Au4In3Sn (Pmm2), (010)-plane biaxial strain: +3%; DFT-PBE; theoretical bandgap energy: 0.00 eV
IrNi2Cu2Al5 (Cm), (001)-plane biaxial strain: -1%; PET-OMat-S (machine-learned potential); E_strain: 2.332 meV per atom; avg. in-plane stress (+ = tension): -2.693 GPa
CuNi2I6, sheet; DFT-PBE; E_vac − E_F: 5.39 eV
Ag3Bi3AuSb (Pmm2); PET-OMAD-S (machine-learned potential); ΔE_f: 0.07 eV/atom
WMo7N8 (P-6m2); DFT-PBEsol; ΔE_f: -0.58 eV/atom
FeCoSi4 (Fd-3m); MACE-MPA-0 (machine-learned potential); modulus of rigidity (Hill average): 41.91 GPa; E_VRH: 115.9 GPa; Γ-point frequency of the computational cell's topmost phonon branch: 327.8 1/cm; energy difference ΔE with respect to the R-3m ordered configuration: 2.899 meV per atom
hafnium monosilicide (Cmmm); DFT-r2SCAN; average DOS within approximately ±0.2 eV of the Fermi level: 0.438 states/eV per atom
InGaO3 (R-3), (0001)-plane biaxial strain: +1%; DFT-r2SCAN; a: 5.291 angstrom; lattice constant c: 14.02 angstrom; crystallographic density D_x: 6.817 g/cm³; nearest-neighbor distance averaged over all atoms: 1.998 angstrom; distance from gallium to the closest atom in its first coordination shell: 1.968 angstrom; distance from gallium to the furthest atom in its first coordination sphere: 2.081 angstrom
In4Ga2PAs5 (C2), (001)-plane biaxial strain: -0.75%; DFT-PBE; theoretical bandgap energy: 0.00 eV
TiNbSiGe (Pmm2), +2% biaxial strain in the (001) plane; DFT-PBE; atomic volume: 16.5 A^3/atom
Al2CS (R3m), under uniaxial strain of -0.5% in the [1-100] direction; HSE06@PBE; theoretical bandgap energy: 1.76 eV
NaCsGeH6 (F-43m); DFT-PBEsol; lowest Γ-point phonon frequency excluding acoustic modes (imaginary reported as negative): 115.0 1/cm
InGaS3 (R3c), +1.6% biaxial strain in the (0001) plane; DFT-PBE; theoretical bandgap energy: 0.00 eV [observed: unstrained InGaS3 (P61): band gap 2.73 eV (imaging spectroscopic ellipsometry)]
ordered ZnS0.5Se0.5 (P-4m2), (001)-plane biaxial strain: +1%; DFT-PBE; out-of-plane strain ε_⊥ for the (001) orientation: -1.144 %
tetragonal calcium titanate; DFT-r2SCAN (remark: doubtful: it includes the strain energy of another functional's geometry); ΔE_f: -3.45 eV/atom [observed: CaTiO3 (Pnma): formation enthalpy -1661 kJ/mol, or -3.442 eV/atom (298 K, Kubaschewski's thermochemical tables)]
SnReSe4 (P2/m), at a pressure of 1.5 GPa; rev-vdW-DF2; distance from rhenium to the furthest atom in its first coordination sphere: 2.538 angstrom; volumetric strain: -4.349 %